{"formula": "C10H8BCl2N2", "sg": "P-1", "case": "at 4 GPa", "xc": "r²SCAN0", "theoretical band gap [eV]": 1.01}
{"formula": "cuprous ferrite", "sg": "P63/mmc", "case": "spin-parallel state", "lab value": "CuFeO2 (delafossite, rhombohedral, R-3m): saturation moment per atom = 1.25 μB (powder, in a saturating field, 8 K, pulsed-field magnetization)", "xc": "r2SCAN meta-GGA", "remark": "doubtful: it relaxed to a cell whose proportions differ from the given one's by over 8%", "magnetic moment [μB/atom]": 1.25}
{"formula": "C6H3F3", "sg": "C2/c", "case": "at p = 6 GPa", "lab value": "C6H3F3 (C2/c): a = 7.424, b = 11.59, c = 7.047 Å (single crystal, 233 K, single-crystal X-ray diffraction, on the paper's own axes)", "xc": "r²SCAN+D3(BJ)", "lattice constant a [Å]": 7.336, "lattice constant b [Å]": 10.40, "lattice constant c [Å]": 5.944, "density [g/cm³]": 2.169, "mean distance to the nearest neighbour [Å]": 1.204, "shortest distance from H to its first shell of neighbours [Å]": 1.072}
{"formula": "W2AuAl", "sg": "I4/mmm", "xc": "DFT-LDA", "formation energy [eV/atom]": 0.13}
{"formula": "RuIrO4", "sg": "Pmn21", "case": "(001) plane strained biaxially by -1.2%", "xc": "DFT (PBEsol)", "remark": "doubtful: the average over energy may be far from the value at the Fermi level itself, and can even change the other way", "density of states within about 0.4 eV of the Fermi level [states/eV per atom]": 0.539}
{"formula": "Ta5Mn4Ir", "sg": "P4/mmm", "xc": "r2SCAN meta-GGA", "remark": "doubtful: two programs disagree under PBEsol", "density of states within about 0.2 eV of the Fermi level [states/eV per atom]": 0.581}
{"formula": "In4GaAs4Sb", "sg": "R3m", "xc": "mBEEF", "volume [Å³/atom]": 28.7}
{"formula": "CrV2CN2", "sg": "Fmmm", "case": "(001) plane strained biaxially by -1%", "xc": "PBEsol+DMFT", "theoretical band gap [eV]": 0.00}
{"formula": "SO2", "sg": "Aea2", "case": "-1% uniaxial strain along [010]", "xc": "rev-vdW-DF2", "theoretical smallest direct gap [eV]": 3.217}
{"formula": "MgCd2Zn3Te6", "sg": "P3m1", "xc": "HSE06 hybrid DFT", "formation energy [eV/atom]": -0.65}
{"formula": "BaNiCu2", "sg": "R3m", "case": "(0001) plane strained biaxially by +1%", "xc": "DFT (PBEsol)", "volume [Å³/atom]": 20.2}
{"formula": "La2Ir3CuGa4", "sg": "P-4m2", "case": "(110) plane strained biaxially by -2%", "xc": "HSE06 hybrid DFT", "volume [Å³/atom]": 18.9}